tetragonal PbSnZnS3 in #107; DFT (PBEsol) (remark: doubtful); D(E) averaged from about 0.2 eV below to about 0.2 eV above EF 0.061 states/eV per atom
tetragonal ScTaO4 in #115, at 2 GPa; CHGNet 0.3.0 (machine-learned potential); volume per atom 11 A^3/atom
rhombohedral MgLu4Pd2Zn in #166, +2.4% biaxial strain in the (0001) plane; MACE-MPA-0 (machine-learned potential); volume per atom 22 A^3/atom
rhombohedral HfMoCN in #160; DFT (PBEsol); volume per atom 11 A^3/atom
hexagonal ZnSe; DFT (PBE); volume per atom 24 A^3/atom [measured: volume 22.39 Å³/atom (diffraction)]
orthorhombic HfZrN in #65, +2% uniaxial strain along [010], other dimensions held; PET-OMat-S (machine-learned potential); strain energy 5.534 meV/atom; axial stress under uniaxial loading (tensile positive) 5.440 GPa
BiSbIBr5, 2D slab, +0.75% biaxial strain in its plane; DFT (PBE); calculated energy gap 2.5 eV
orthorhombic Hf2ZrNbO8 in #38, +3% shear strain between [001] and [010]; DFT (PBEsol); calculated energy gap 0.0 eV
MgCdZn2O4 in Pm; DFT (PBEsol); heat of formation -1.7 eV per atom
rhombohedral LiInHf2O6 in #146; DFT (PBEsol); unit cell dimension a 5.376 Å; c-axis lattice parameter 14.44 Å; density 7.923 g/cm³; average nearest-neighbor distance 2.042 Å; min. O–1NN distance 2.019 Å; largest O–ligand distance in the first coordination shell 2.243 Å
rhombohedral Mn3TeO6 in #148, -1.5% biaxial strain in the (11-20) plane; r2SCAN meta-GGA (remark: not the ground state); c-axis lattice parameter 10.51 Å; density 5.417 g/cm³; average nearest-neighbor distance 1.973 Å; min. Mn–1NN distance 2.070 Å; largest Mn–ligand distance in the first coordination shell 2.379 Å; strain perpendicular to the (11-20) plane 1.443 % [measured: unstrained Mn3TeO6 (Mg3TeO6 type, R-3): density 5.19 g/cm³ (pycnometry); unstrained Mn3TeO6 (rhombohedral, R-3): a = 8.867, c = 10.673 Å (ceramic, hexagonal setting, diffraction)]
Ga6Te3Se2S, 2D slab, +6% uniaxial strain along a shortest lattice vector; PBE+D3(BJ); calculated energy gap 0.9 eV